Volume: theory against experiment

C16H16CdN6O8 (P-1). Calculations give 9.11 Å³/atom with r2SCAN+rVV10. Measurements give 9.49 Å³/atom (173 K, diffraction).

YCuS2 (Pnma). Calculations give 20.46 Å³/atom with r2SCAN+rVV10, 20.72 Å³/atom with r²SCAN, 20.49 Å³/atom with r2SCAN+D4, 20.92 Å³/atom with SevenNet-l3i5 (machine-learned potential), 20.85 Å³/atom with HSE06, 20.93 Å³/atom with PBE, 19.97 Å³/atom with PBEsol and 19.63 Å³/atom with PBE+D3(BJ). Experiment gives 21.06 Å³/atom (diffraction).

C7H10OS4Si (P-1). Calculations give 11.87 Å³/atom with r2SCAN+rVV10. In the lab it is 12.59 Å³/atom (296 K, diffraction).

C5H6ClNO4S2 (P21/c). Calculations give 11.91 Å³/atom with r2SCAN+rVV10. Experiment gives 12.52 Å³/atom (173 K, diffraction).

ThNi2Si2 (I4/mmm). Calculations give 15.48 Å³/atom with PBEsol, 15.77 Å³/atom with r²SCAN, 15.98 Å³/atom with PBE and 15.87 Å³/atom with PET-OMat-S (machine-learned potential). Experiment gives 15.87 Å³/atom (diffraction).

HfSiO4 (I41/amd). Calculations give 10.77 Å³/atom with r2SCAN+SOC, 10.78 Å³/atom with PBE0, 10.64 Å³/atom with r2SCAN0, 10.76 Å³/atom with PBEsol, 10.83 Å³/atom with SevenNet-l3i5+D3(BJ) (machine-learned potential), 10.79 Å³/atom with HSE06, 10.73 Å³/atom with r2SCAN-L and 10.55 Å³/atom with SCAN+rVV10. Measurements give 10.73 Å³/atom (diffraction).

C8H16HgMnN12S8 (I-4). Calculations give 13.08 Å³/atom with r2SCAN+rVV10. Experiment gives 13.79 Å³/atom (293 K, diffraction).

TbZn2 (Imma). Calculations give 20.27 Å³/atom with PBE and 19.75 Å³/atom with r²SCAN. Experiment gives 20.31 Å³/atom (diffraction) and 20.15 Å³/atom (diffraction).

TlNdAg2S3 (Pnma). Calculations give 23.83 Å³/atom with r²SCAN. Experiment gives 23.43 Å³/atom (296 K, diffraction).

ScOs3B4 (Cmcm). Calculations give 10.67 Å³/atom with r²SCAN, 10.78 Å³/atom with PBE and 10.61 Å³/atom with r2SCAN+rVV10. Measurements give 10.68 Å³/atom (diffraction).

C4H10TeS2Br4 (P1). Calculations give 16.08 Å³/atom with r2SCAN+D4 and 15.69 Å³/atom with r2SCAN+rVV10. Measurements give 15.81 Å³/atom (120 K, diffraction).

Cs2Pb(NO3)2Cl2 (I41/amd). Calculations give 20.6 Å³/atom with r²SCAN. Experiment gives 20.52 Å³/atom (298 K, diffraction).

Rb2KCrF6 (Fm-3m). Calculations give 15.85 Å³/atom with LDA, 18.11 Å³/atom with CHGNet 0.3.0 (machine-learned potential), 18.01 Å³/atom with PBE, 17.08 Å³/atom with r²SCAN, 16.97 Å³/atom with PBEsol, 18.55 Å³/atom with MACE-MPA-0 (machine-learned potential), 17.11 Å³/atom with r2SCAN+U and 18.22 Å³/atom with PET-OMat-S (machine-learned potential). Experiment gives 17.14 Å³/atom (diffraction).

C12H8O10P2W2 (P-1). Calculations give 13.53 Å³/atom with r2SCAN+rVV10. Measurements give 13.95 Å³/atom (103 K, diffraction).

bct Sn (I4/mmm). Calculations give 25.71 Å³/atom with LDA, 27.73 Å³/atom with rev-vdW-DF2, 25.57 Å³/atom with LDA+SOC, 26.21 Å³/atom with PBEsol, 28.11 Å³/atom with SevenNet-l3i5 (machine-learned potential), 27.84 Å³/atom with PBE, 27.84 Å³/atom with PBE+D3 and 27.14 Å³/atom with r²SCAN. In the lab it is 29.51 Å³/atom (diffraction).

In(IO3)3 (P63). Calculations give 16.93 Å³/atom with MACE-MPA-0 (machine-learned potential), 15.69 Å³/atom with PBEsol, 17.13 Å³/atom with SevenNet-0 (machine-learned potential), 16.3 Å³/atom with r²SCAN, 15.62 Å³/atom with HSE06+D3, 17.17 Å³/atom with PBE, 15.97 Å³/atom with SevenNet-0+D3(BJ) (machine-learned potential) and 17.02 Å³/atom with PET-OMat-S (machine-learned potential). Measurements give 15.97 Å³/atom (293 K, diffraction).